Computed values

| Formula | Space group | Theory | Volume [Å³/atom] | experiment |
|---|---|---|---|---|
| hcp Ti | - | revPBE | 17.8 | volume = 17.66 Å³/atom (diffraction) |
| trigonal LaLuAl2O6 | No. 164 | DFT (PBE) | 12.5 | - |